Computed values

DFT (PBEsol) gives Ba2IrPdO6 in Fm-3m (remark: doubtful) a volume of 13.3 Å³ per atom.

PET-OMat-S (machine-learned potential) gives CoNiSn2 in P21/m a volume of 16.7 Å³ per atom.

HSE06+D3 gives CH7N7O4 in Pc, no. 7 a lattice constant a of 3.481 Å, a lattice constant b of 7.284 Å, a lattice constant c of 13.75 Å, a density of 1.730 g/cm³, a mean distance to the nearest neighbour of 1.114 Å and a β of the conventional cell of 94.10 °. As measured, CH7N7O4 (Pc) has a = 3.599 Å (single crystal, 293 K, single-crystal X-ray diffraction, on the paper's own axes).

HSE06 hybrid DFT gives Sc4Zn5Zr in P4/mmm, no. 123 an elastic constant C33 of 123.2 GPa, an elastic constant C44 of 81.45 GPa, a Poisson's ratio (Hill average) of 0.241, a longitudinal speed of sound in a polycrystal of 5.392 km/s, a transverse speed of sound in a polycrystal of 3.150 km/s and an elastic Debye temperature of 391.3 K.

HSE06 hybrid DFT predicts that GaLi8 in I4/mmm, no. 139 (remark: doubtful: it includes the strain energy of another functional's geometry) has a formation energy of -0.09 eV per atom.

SevenNet-l3i5 (machine-learned potential) predicts that BiIrSe in P213, no. 198 (-1.6% uniaxial strain parallel to [111]) has an energy relative to the unstrained cell of 1.734 meV/atom and a uniaxial stress, positive in tension of -1.583 GPa.

r2SCAN meta-GGA gives AlAs2B5N4 in R3, no. 146 a hole mass (harmonic mean over directions) of 0.449 m_e and a median energy of the optical transitions of 7.158 eV.

DFT (PBEsol) gives Be3STe3Zn in Ima2, no. 46 a volume of 21.3 Å³ per atom.

DFT (PBEsol) gives Ca4O5S3Sn2 in Pm, no. 6 (+1% equibiaxial strain in (001)) (remark: doubtful) a hole mass (harmonic mean over directions) of 0.780 m_e.

DFT (PBEsol) gives MnPt3Co2 in Pm (on the lattice of MnFe3Co2) a magnetic moment of 0.43 μB per atom.

G0W0+BSE predicts that rock-salt CaO has a binding energy of the lowest direct exciton of 0.491 eV, an energy of the lowest bright exciton of 6.518 eV and a refractive index at 589 nm with excitons of 1.913. In experiments on it, the refractive index is 1.83 (at 589.3 nm, 293 K).

rev-vdW-DF2 gives BrTe in C2/m, no. 12 (+1.12% [010]/[100] shear strain) a calculated smallest direct gap of 0.826 eV.

PET-OMat-S (machine-learned potential) predicts that N5Ta2W3 in Amm2, no. 38 has a shear modulus (Hill average) of 164.0 GPa, a Young's modulus (Hill average) of 425.6 GPa, a Poisson's ratio (Hill average) of 0.297, a longitudinal speed of sound in a polycrystal of 6.079 km/s, a transverse speed of sound in a polycrystal of 3.265 km/s and an elastic Debye temperature of 493.9 K.

MEAM (force field) gives Co7Fe in Pmmm, no. 47 an elastic Debye temperature of 459.1 K.

SG4 gives Ba2N5Zr2 in P4/mmm, no. 123 a density of states within about 0.2 eV of the Fermi level of 0.668 states/eV per atom.

rVV10 gives Ag3AsK3Sb in R3m, no. 160 a volume of 29.6 Å³ per atom.

r2SCAN meta-GGA predicts that PtSnZn2 in P63/mmc, no. 194 (lattice fixed to that of PtZn2Ge) (remark: doubtful: the k-mesh, or the interpolation on it, may be too coarse) has a density of states within about 0.2 eV of the Fermi level of 0.196 states/eV per atom.

MACE-MPA-0 (machine-learned potential) gives GaInNa2Te4 in Amm2, no. 38 (remark: without LO-TO splitting) a highest zone-center phonon of 177 cm⁻¹.

HSE06 hybrid DFT gives PdV4 in Fmmm, no. 69 a density of states within about 0.2 eV of the Fermi level of 0.724 states/eV per atom.

PBE0 gives AuBr4Cl2Cs2Cu in I4/mmm, no. 139 (-3% uniaxial strain parallel to [100]) a calculated smallest direct gap of 1.849 eV.

DFT (PBEsol) gives CuP4Pd3Sr2 in P-4m2, no. 115 (-3% equibiaxial strain in (001)) (remark: doubtful) a density of states within about 0.2 eV of the Fermi level of 0.307 states/eV per atom and an energy relative to the unstrained cell of 14.03 meV/atom.

MACE-MPA-0 (machine-learned potential) predicts that Ti2ZnGa3 in Cmmm has a shear modulus (Hill average) of 68.43 GPa, a Young's modulus (Hill average) of 170.7 GPa, a Poisson's ratio (Hill average) of 0.248, a longitudinal speed of sound in a polycrystal of 5.548 km/s, a transverse speed of sound in a polycrystal of 3.213 km/s and an elastic Debye temperature of 426.2 K.

HSE06 hybrid DFT gives Al5Ga3N7P in P3m1, no. 156 (+0.75% [1-100]/[0001] shear strain) a calculated band gap of 0.00 eV.

HSE06 hybrid DFT gives Al3GaIn3P7 in R3m, no. 160 a formation energy of -0.49 eV per atom.